Crystal; Space group; Case; Functional; Remark; Result; measured
FeK2Se2; Ibam; -; HSE06 hybrid DFT; -; largest atomic spin magnetic moment 3.540 μ_B; -
Sr8RuRhO12; R-3; -; HSE06 hybrid DFT; -; largest atomic spin magnetic moment 2.115 μ_B; -
BaMnO6SrZr; F-43m; parallel spin alignment; v2-sregTM; -; largest atomic spin magnetic moment 2.636 μ_B; -
La2NiO6Pt; P2_1/c; ferromagnetically ordered; BEEF-vdW; -; largest atomic spin magnetic moment 1.460 μ_B; -
MnBiAsO5; P-1; -; r2SCAN meta-GGA; -; largest atomic spin magnetic moment 4.533 μ_B; -
FeOI; P2/c; -; LDA+U; -; largest atomic spin magnetic moment 3.901 μ_B; -
Cu2NiO2; C2/c; parallel spin alignment; r²SCANh; -; largest atomic spin magnetic moment 1.615 μ_B; -
BiLuOV; Pmma; -; r²SCAN+D3(BJ); -; largest atomic spin magnetic moment 2.162 μ_B; -
layered lithium chromite; R-3m; +0.8% uniaxial strain parallel to [0001]; DFT (PBEsol); not the ground state; "largest atomic spin magnetic moment 2.806 μ_B; total energy per atom referenced to zero strain 0.242 meV per atom; σ_uniaxial (tensile > 0) 1.552 GPa"; unstrained LiCrO2 (R-3m): ordered moment 2.68 μB (for Cr, neutron diffraction)
Au2CoGeS4; Pmn2_1; spins antiparallel between neighbouring (001) planes; r2SCAN meta-GGA; -; "largest atomic spin magnetic moment 2.348 μ_B; ΔE vs. the FM-initialized calculation 12.51 meV per Co atom"; -
Cu2MnS3SeSi; Cm; with the lattice vectors of Cu2CdSiS3Se; PBEsol+SOC; -; "largest atomic spin magnetic moment 4.225 μ_B; magnitude of the largest atomic orbital magnetic moment 0.005 μ_B"; -
I6K2NaU; Fm-3m; -; HSE06 hybrid DFT; -; largest atomic spin magnetic moment 2.816 μ_B; -
AlVCl4I2; C2/m; on the lattice of VCrCl4I2; HSE06 hybrid DFT; -; largest atomic spin magnetic moment 1.871 μ_B; -
Sb4MnSe8; R-3m; -; HSEsol; -; largest atomic spin magnetic moment 4.294 μ_B; -
ClCs2F5FeNa; I4mm; -; vdW-DF-cx+U; -; largest atomic spin magnetic moment 4.352 μ_B; -
CsF5MnRb; Pmmm; -; LDA+U; -; largest atomic spin magnetic moment 3.733 μ_B; -
YCr2AlO6; R3; -; PBEsol+U; -; largest atomic spin magnetic moment 2.900 μ_B; -
U2O2Cl5; Cmmm; -; DFT (PBEsol); -; largest atomic spin magnetic moment 1.555 μ_B; -
AgBr6K2Mn; C2/m; ferromagnetically ordered; DFT-LDA; -; largest atomic spin magnetic moment 3.741 μ_B; -
CsK2MnS4; I-42m; -; RS-DDH; -; largest atomic spin magnetic moment 2.457 μ_B; -
Cl6HgMnNa2; R3; spins antiparallel between neighbouring (0001) planes; v2-sregTM; -; largest atomic spin magnetic moment 4.433 μ_B; -
Rb2VCl2Br4; I4/mmm; spins up-up-down; r2SCAN meta-GGA; -; "largest atomic spin magnetic moment 1.029 μ_B; ΔE vs. the state converged from a ferromagnetic initial guess 0.083 meV per V atom"; -
BiErZr; P4/nmm; under 1.5 GPa pressure; r²SCAN+SOC; -; "largest atomic spin magnetic moment 2.552 μ_B; magnitude of the largest atomic orbital magnetic moment 1.991 μ_B"; -
NaCl-type neptunium monobismuthide; -; -; HSE06 hybrid DFT; -; largest atomic spin magnetic moment 3.725 μ_B; ordered moment 2.42 μB (for Np)
CrF6Pt; P-31c; with the lattice vectors of CoPtF6; r2SCAN meta-GGA; -; largest atomic spin magnetic moment 2.562 μ_B; -
C4H12CuN2O4; P21/c; at 1 GPa; DD-r²SCANH; -; largest atomic spin magnetic moment 0.766 μ_B; -
MnPtRhTa; Pmmm; magnetic ordering: UUD; rMS-RPBEl; -; largest atomic spin magnetic moment 2.922 μ_B; -
CaMnF6; P312; -; DD-RSH-CAM; -; largest atomic spin magnetic moment 3.105 μ_B; -
B5C2Co4Nb3; Cmcm; -; DFT (PBE); -; largest atomic spin magnetic moment 0.000 μ_B; -
CuF6La; R-3m; -; DFT (PBEsol); -; largest atomic spin magnetic moment 1.067 μ_B; -
F6HfMn; Fm-3m; parallel spin alignment; DFT-LDA; -; largest atomic spin magnetic moment 4.555 μ_B; -
spinel nickel orthogermanate; -; [110] axis strained by +3%, remaining dimensions unchanged; vdW-DF2; -; "largest atomic spin magnetic moment 1.573 μ_B; total energy per atom referenced to zero strain 7.126 meV per atom; σ_uniaxial (tensile > 0) 7.175 GPa"; unstrained Ni2GeO4 (cubic, Fd-3m): ordered moment 2.2 μB (for Ni, 4.2 K)